First-principles data

r²SCAN+D3(BJ)+SOC run on rhombohedral Al4C3 in R-3m, no. 166, carbon-site germanium (5-fold site), 1-in-27 replacement finished: calculated widest gap near the Fermi level = 0.854 eV, calculated gap between filled and empty levels = 0.854 eV; vs experiment: undoped Al4C3 (R-3m): band gap = 2.0 eV (approximate value)
DFT-r2SCAN run on Fe3Al2Si3 in P-1, no. 2, aluminum-site zinc (15-fold site), 1-in-8 replacement finished: calculated widest gap near the Fermi level = 0.239 eV, calculated gap between filled and empty levels = 0.000 eV; vs experiment: undoped Fe3Al2Si3 (P-1): band gap = 0.18 eV (polycrystal, Arrhenius plot of resistivity)
DFT-PBEsol run on In4S5Br, 2D form, two solute atoms near each other finished: calculated widest gap near the Fermi level = 0.987 eV, calculated gap between filled and empty levels = 0.637 eV
optB88-vdW run on Sb2S3 in P21/c, no. 14, antimony-site arsenic (site 1 of 2), 1-in-16 replacement finished: calculated widest gap near the Fermi level = 1.566 eV, calculated gap between filled and empty levels = 1.566 eV; vs experiment: undoped Sb2S3 (orthorhombic stibnite, Pnma): band gap = 1.7 eV (single crystal, optical absorption)